DFT results

BaCuMg (P4/nmm) | LDA (remark: doubtful: it includes the strain energy of another functional's geometry) | ΔHf 0.01 eV atom⁻¹
CSi₃ (P4̄m2), +1.6% (001) biaxial strain | PBEsol | strain energy per atom 4.667 meV/atom | mean in-plane normal stress in the tension-positive convention 3.330 GPa
ordered CdSe₀.₂₅S₀.₅Te₀.₂₅ (Cm) | PBEsol (remark: doubtful: the gap is so narrow that the bands may be inverted) | directional harmonic mean hole mass ⟨1/mh*⟩⁻¹ 0.153 m_e
Cu2Sb-type manganese aluminum germanide (P4/nmm), uniaxially strained by +2% along [001] | vdW-DF-cx | mean density of states in a window of roughly ±0.2 eV centred on EF 0.419 states/eV per atom | spin polarization ratio near the Fermi energy 9.65 % | highest spin moment of any atom 2.241 Bohr magnetons [observed: unstrained MnAlGe (P4/nmm): ordered moment = 1.4 μB (powder, for Mn, neutron diffraction)]
AsBePSn (I2₁2₁2₁) | LDA (remark: doubtful: it includes the strain energy of another functional's geometry) | ΔHf -0.19 eV atom⁻¹
Co₂MnSc₂Sn (P3̄m1) | LDA | magnetic moment 0.57 Bohr magnetons per atom
ordered InAl₀.₅Ga₀.₅Te₃ (P1) | PET-MAD-S 1.6 (machine-learned potential) | mean atomic volume 34.5 Å³/atom
SrZrPt2 (P4/mmm) | r2SCAN | ΔHf -0.99 eV atom⁻¹
Sc4SbTe4 (C2/m), -3% uniaxial strain along [001], other dimensions held | HSE06 | computed band gap 0.00 eV
Pt3TeSSe4 (P3m1), -1% biaxial strain in the (0001) plane | r2SCAN+D3(BJ) | lattice strain perpendicular to the (0001) planes 2.264 %
BaCa₂P₂ (P3̄m1), uniaxially strained by -1.5% along [112̄0] | rev-vdW-DF2 | computed direct gap Eg,dir 1.405 eV
BaMoO₄ (barium molybdate(VI)) (Cmcm) | r2SCAN | G_VRH 13.62 GPa | VRH Young's modulus 36.79 GPa | VRH Poisson's ratio 0.350 | aggregate compressional wave velocity VP 3.702 km/s | polycrystalline transverse sound velocity 1.777 km/s
Al₂Co (P4/mmm) | r2SCAN+rVV10 | mean atomic volume 14.5 Å³/atom
ordered Cd₀.₅Zn₀.₅Se₀.₅Te₀.₅ (Cc) | TPSSh | computed band gap 1.64 eV
O₅SSeTl₂ (P1) | r2SCAN+rVV10 | directional harmonic mean hole mass ⟨1/mh*⟩⁻¹ 1.318 m_e
CuMgPdSi (F4̄3m) | PBEsol | bulk modulus K 132 GPa
Al₅Ni (P3̄m1) | HSE06 | mean atomic volume 14.9 Å³/atom
CuPdScY (F4̄3m) | SevenNet-0 (machine-learned potential) | bulk modulus K 84 GPa
ordered Ge₀.₅Si₂.₅C (Amm2), at 3 GPa | r2SCAN | mean density of states in a window of roughly ±0.2 eV centred on EF 0.072 states/eV per atom
K₂WO₄ (potassium orthotungstate) (Fd3̄m) | LDA | mean atomic volume 16.4 Å³/atom [observed: K2WO4 (C2/m): volume = 18.36 Å³/atom (diffraction)]
BrCl₃I₈ (P1), -2.25% (100) biaxial strain | r2SCAN+D3(BJ) | strain energy per atom 2.152 meV/atom | mean in-plane normal stress in the tension-positive convention -0.405 GPa
Ba₂LaNbO₆ (C2/m), uniaxially strained by +2% along [100] | LC-ωPBE (remark: without LO-TO splitting) | highest-frequency Γ mode without LO–TO splitting 803 cm-1
ordered Hf₀.₅Zr₀.₅PtGa₂ (Amm2) | LDA | mean density of states in a window of roughly ±0.4 eV centred on EF 0.399 states/eV per atom
MgCdSi2As4 (I-4), +2.4% uniaxial strain along [110], other dimensions held | r2SCAN | lowest zone-centre optic mode frequency (negative when imaginary) 66.59 cm-1 | average electronic part of the relative permittivity 10.11 | polarization-averaged long-wavelength refractive index 3.180
CrIr₂ (C2/m) | r2SCAN | magnetic moment 0.00 Bohr magnetons per atom
CdCl₄Cu₂ (P4̄2m), with the lattice vectors of Cu₂ZnCl₄ | LDA (VWN) | computed band gap 0.77 eV
GaNb₂P (R3̄m) | HSE06 | computed band gap 0.00 eV
MoPt₈ (I4/mmm) | r2SCAN | crystal density 20.04 g/cm^3 | average nearest-neighbor distance 2.728 Å | unit-cell parameter a 8.375 Å | cell length c 3.914 Å | avg. NN distance at the Mo site (12 neighbors) 2.741 Å
Ba4SeTe3 (Cmmm), +0.8% biaxial strain in the (001) plane | r2SCAN | longest center-to-vertex distance in the Te coordination polyhedron 3.576 Å | lattice strain perpendicular to the (001) planes -0.573 %
ordered Ga₀.₄Al₀.₆Sb (Imm2) | r2SCAN | polycrystalline transverse sound velocity 2.659 km/s | Debye temperature ΘD from the average sound velocity 285.1 K
CaMg2CdO4 (Cmmm), +1.5% biaxial strain in the (001) plane | r2SCAN (remark: doubtful: two programs disagree under PBEsol) | lowest zone-centre optic mode frequency (negative when imaginary) -27.77 cm-1
Fe₃Ge (Pm3̄m), -0.8% (001) biaxial strain | BLYP | mean density of states in a window of roughly ±0.2 eV centred on EF 0.837 states/eV per atom | average Fermi velocity 2.462 10⁵ m/s | spin polarization ratio near the Fermi energy -46.41 % | highest spin moment of any atom 2.211 Bohr magnetons | strain energy per atom 0.783 meV/atom | mean in-plane normal stress in the tension-positive convention -1.259 GPa [observed: unstrained Fe3Ge (Pm-3m): ordered moment = 2.2 μB (for Fe, magnetization and Mossbauer spectroscopy)]